DFT results

* TiIrO4 (space group Cmmm): PBE near-Fermi-level density of states (DOS, window half-width ≈ 0.2 eV) 0.383 states/eV per atom
* CuO (space group P4$_{2}$/mmc, No. 131), (101) face, 5.1 Å thick film: r²SCAN near-Fermi-level density of states (DOS, window half-width ≈ 0.2 eV) 0.649 states/eV per atom
* Sn$_{3}$SSe$_{2}$ (space group P-3m1, No. 164): HSE06 (remark: doubtful: the k-points may have missed a band edge, or a crossing of bands) computed E$_{g}$ 0.29 eV
* InGaAlN3 (space group Cm): LDA (remark: doubtful: it includes the strain energy of another functional's geometry) formation energy -1.00 eV per atom
* CoNiB$_{2}$ (space group P2$_{1}$/m, No. 11), (100) face, 11.1 Å thick film: LDA near-Fermi-level density of states (DOS, window half-width ≈ 0.2 eV) 0.591 states/eV per atom
* VNbO$_{4}$ (space group I-4m2, No. 119): PBEsol near-Fermi-level density of states (DOS, window half-width ≈ 0.2 eV) 0.575 states/eV per atom, spin polarisation in the vicinity of the Fermi level 89.73 %, maximum spin magnetic moment on a single atom 1.647 μB
* Zr$_{2}$S$_{3}$Te (space group P3m1, No. 156), P$_{S}$ (site 1 of 3), 8.33% P-doped, at a (0001) biaxial strain of +3% (ordered structure's axes): LDA near-Fermi-level density of states (DOS, window half-width ≈ 0.4 eV) 0.417 states/eV per atom
* CrB-type CaSi, (001) face, 9.7 Å thick film: PBE mean nearest-neighbour distance 2.751 angstrom, distance between the top and bottom atomic planes of the slab 8.249 angstrom, minimum interatomic distance 2.380 angstrom
* Zn$_{5}$S$_{2}$Te$_{3}$ (space group R3m, No. 160): PBEsol lowest zone-center optical phonon frequency (negative if imaginary) 31.46 1/cm
* ZrSiN$_{2}$O (space group Cc, No. 9): MACE-MPA-0+D3(BJ) (machine-learned potential) formation energy -1.80 eV per atom
* Sc$_{3}$Ga$_{5}$BAl$_{3}$N$_{12}$ (space group P31m, No. 157): LDA formation energy -1.25 eV per atom
* WO$_{3}$ (space group Cmcm, No. 63): PBE+U V/N 14.4 Å^3/atom [experiment: WO3 (P21/c): volume 13.22 Å³/atom (diffraction)]